Calculated properties

At the hybrid DFT (HSE06) level, CaLaPt2Si4 (Amm2, orthorhombic) shows a computed energy gap of 0.00 eV. At the AM05 level, VC (Cmcm) shows a density of states within about 0.2 eV of the Fermi energy of 0.515 states/eV per atom and a Fermi-surface average of vF of 4.623 10⁵ m/s. According to HISS, Pb4Po3Te (Pm-3m, cubic) has a VRH Poisson's ratio of 0.241, a longitudinal wave velocity of the polycrystalline aggregate of 2.921 km s⁻¹, a vt (polycrystal) of 1.707 km s⁻¹ and a Debye temperature (elastic) of 170.9 K. According to r²SCAN-L, Nb3VCr2Co2 (Fmm2, orthorhombic) has a density of states within about 0.4 eV of the Fermi energy of 1.034 states/eV per atom. At the hybrid DFT (HSE06) level, hexagonal Co3N ((11-20) in-plane biaxial strain of -0.5%) shows a density of states within about 0.2 eV of the Fermi energy of 0.096 states/eV per atom, a spin polarisation of the electronic states near the Fermi level of 31.11 % and a largest local magnetic moment (spin contribution) of 1.473 μ_B. At the DFT (r2SCAN) level, ordered PtIn0.75Al0.25 (I4/mmm, tetragonal) shows an average volume per atom of 16.9 A^3/atom. At the N12 level, Sc5Co4Pd (P4/mmm, tetragonal) (-3% (001) biaxial strain, out-of-plane dimension fixed) (remark: doubtful) shows a ΔE vs. the undeformed cell of 26.88 meV atom⁻¹. At the DFT (PBEsol) level, Cs4Pb4I3Cl9 (Pm) (+2% biaxial strain in the (100) plane) shows a reciprocal of the direction-averaged inverse hole effective mass of 1.753 m_0, a ΔE vs. the undeformed cell of 1.580 meV atom⁻¹ and an average in-plane stress (σxx + σyy)/2 (tensile > 0) of 0.378 GPa. According to r²SCAN+D3(BJ), C4H12Br6O4Ta2 (P-1, triclinic) (pressurized to 1 GPa) has a maximum first-shell O–neighbour separation r_max of 1.449 angstrom and a dilatation ΔV/V of -6.657 %. According to r²SCAN+D3(BJ), Sn3ZrS3Se5 (Cm) has a volumetric mass density of 5.190 g/cm³, an average distance from each atom to its closest neighbor of 2.624 angstrom, an a-axis length of 25.16 angstrom, a b-axis length of 3.752 angstrom, a cell length c of 6.552 angstrom and a conventional-cell β of 103.9 °. According to MACE-MPA-0 (machine-learned potential), Ba4SbO6 (R-3c, rhombohedral) has a formation energy from the elements of -2.40 eV atom⁻¹. At the rMS-RPBEl level, Lu2HfN2S2 (I4/mmm, tetragonal) shows a computed lowest direct band-gap energy E_dir of 0.842 eV. At the DFT (r2SCAN) level, Li2MgSiS4 (I-4, tetragonal) ((001) in-plane biaxial strain of -2%) shows an effective mass of electrons of 0.49 m_0. At the DFT (r2SCAN) level, Rh3NiGa2 (P-3m1, trigonal) (ε_[1-100] = -3%, uniaxial) shows a net magnetic moment μ of 0.29 μ_B/atom. According to hybrid DFT (HSE06), Sc2Ni9Ga (P4/mmm, tetragonal) (remark: doubtful: it includes the strain energy of another functional's geometry) has a formation energy from the elements of -0.38 eV atom⁻¹. At the RPA@PBEsol level, Ni8N (Fm-3m, cubic) (ferromagnetic order) (remark: doubtful: it includes the strain energy of another functional's geometry) shows a formation energy from the elements of 0.11 eV atom⁻¹. At the PET-OMat-S (machine-learned potential) level, YNi4Cd (F-43m, cubic) ((001) in-plane biaxial strain of +1%) shows a ΔE vs. the undeformed cell of 1.750 meV atom⁻¹ and an average in-plane stress (σxx + σyy)/2 (tensile > 0) of 1.907 GPa. According to hybrid DFT (HSE06), UIrSi (Pnma, orthorhombic) has a density of states within about 0.4 eV of the Fermi energy of 0.546 states/eV per atom, a spin polarisation of the electronic states near the Fermi level of -4.34 % and a largest local magnetic moment (spin contribution) of 1.831 μ_B. According to DFT (PBEsol), BaGa2Se4 (Cccm, orthorhombic) has a reciprocal of the direction-averaged inverse hole effective mass of 0.604 m_0. According to DFT (PBEsol), YPd (Cmcm, orthorhombic) (cell parameters taken from YCu) has a vt (polycrystal) of 2.047 km s⁻¹ and a Debye temperature (elastic) of 249.8 K. According to DFT-LDA, MgZr3C2 (P6_3/mmc, hexagonal) has a computed energy gap of 0.00 eV. At the DFT (PBEsol) level, YLuH2O2S2 (Pm, monoclinic) (+2.4% (001) biaxial strain, out-of-plane dimension fixed) shows a reciprocal of the direction-averaged inverse hole effective mass of 1.013 m_0, a median optical excitation energy of 6.337 eV, a ΔE vs. the undeformed cell of 8.699 meV atom⁻¹ and an average in-plane stress (σxx + σyy)/2 (tensile > 0) of 4.046 GPa. According to HSE12, FeCo2PtN (P4/mmm, tetragonal) ((001) in-plane biaxial strain of +2%) has a largest local magnetic moment (spin contribution) of 3.385 μ_B. According to TM, tetragonal MoGe2 (ε_[110] = -0.8%, uniaxial) has an average volume per atom of 14.8 A^3/atom. In the lab, unstrained MoGe2 (Pnma) shows a volume of 15.65 Å³/atom (diffraction).